According to PET-OMAD-S (machine-learned potential), ZrGeSi4N8 [C2/m, monoclinic] has a heat of formation of -0.9 eV/atom.

According to DFT-PBE, NaSi2N3 [Cmc21, orthorhombic] has a heat of formation of -1.0 eV/atom.

At the PBE+D3(BJ) level, Bi2Sb2SeS3Te2 [Pm, monoclinic] shows a heat of formation of -0.3 eV/atom.

At the MACE-MPA-0 (machine-learned potential) level, BaRu2P2 [I4/mmm] shows a heat of formation of -0.9 eV/atom.

According to DFT-PBEsol, IrCS4 [P21/c, monoclinic] has a heat of formation of 0.1 eV/atom.

According to DFT (r2SCAN), MgBeO2 [P3m1, trigonal] (remark: doubtful: it includes the strain energy of another functional's geometry) has a heat of formation of -2.8 eV/atom.

According to SevenNet-l3i5 (machine-learned potential), ScIn2AlO6 [R3] has a heat of formation of -2.4 eV/atom.

At the MACE-MPA-0 (machine-learned potential) level, Al5BO [C2] shows a heat of formation of -0.4 eV/atom.

According to DFT-PBE, β-TaNO [P21/c] has a heat of formation of -1.9 eV/atom.

According to SevenNet-0+D3(BJ) (machine-learned potential), Ge2ZrTiO8 [I-4, tetragonal] has a heat of formation of -2.5 eV/atom.

According to SCAN, alumina [R3m, rhombohedral] (remark: doubtful: it includes the strain energy of another functional's geometry) has a heat of formation of -3.3 eV/atom. In experiments on Al2O3 (corundum (α), R-3c), the formation enthalpy is -399.09 kcal/mol, or -3.4612 eV/atom (298 K).

According to DFT (r2SCAN), Ti2SiGe [P-6m2] (remark: doubtful: it includes the strain energy of another functional's geometry) has a heat of formation of -0.4 eV/atom.

At the PBE+D3(BJ) level, Mg6Al3BS12 [Pm, monoclinic] (remark: doubtful: it includes the strain energy of another functional's geometry) shows a heat of formation of -1.3 eV/atom.

According to SevenNet-0 (machine-learned potential), orthorhombic iron ditelluride has a heat of formation of -0.2 eV/atom. As measured, FeTe2 (Pnnm) has a formation enthalpy of -17.3 kcal/mol, or -0.25 eV/atom (ε, 298 K).

At the DFT-PBE level, Mg4SnGeSi2N8 [P1, triclinic] (remark: doubtful: it includes the strain energy of another functional's geometry) shows a heat of formation of -0.9 eV/atom.

At the WC level, a sheet of TiPtS3Te (remark: doubtful: it includes the strain energy of another functional's geometry) shows a heat of formation of -0.7 eV/atom.

At the SevenNet-l3i5 (machine-learned potential) level, In5Al2GaP3Sb5 [Pm, monoclinic] shows a heat of formation of -0.2 eV/atom.

At the DFT-PBE level, ZrMoN2 [P-6m2, hexagonal] shows a heat of formation of -0.9 eV/atom.

At the rev-vdW-DF2 level, HfTaSn2S8 [P2/m, monoclinic] (remark: doubtful: it includes the strain energy of another functional's geometry) shows a heat of formation of -0.9 eV/atom.

According to DFT (r2SCAN), ZrTiNb2B8 [Cmmm] has a heat of formation of -0.9 eV/atom.

At the r2SCAN+rVV10 level, rutile-type iridium oxide shows a heat of formation of -1.0 eV/atom. Experimentally, IrO2 (P42/mnm) has a formation enthalpy of -241.5 kJ/mol, or -0.8343 eV/atom (298 K).

According to DFT-PBEsol, In4Te3 [R-3m] has a heat of formation of -0.2 eV/atom. Experiment gives In4Te3 (Pnnm) a formation enthalpy of -235.5 kJ/mol (powder, 298.15 K, bomb calorimetry of the reaction with Te to InTe).

According to DFT (r2SCAN), ScCdInO4 [R3m] has a heat of formation of -2.3 eV/atom.

According to DFT-PBEsol, GaAlSb2 [Cm] (remark: doubtful: it includes the strain energy of another functional's geometry) has a heat of formation of 0.0 eV/atom.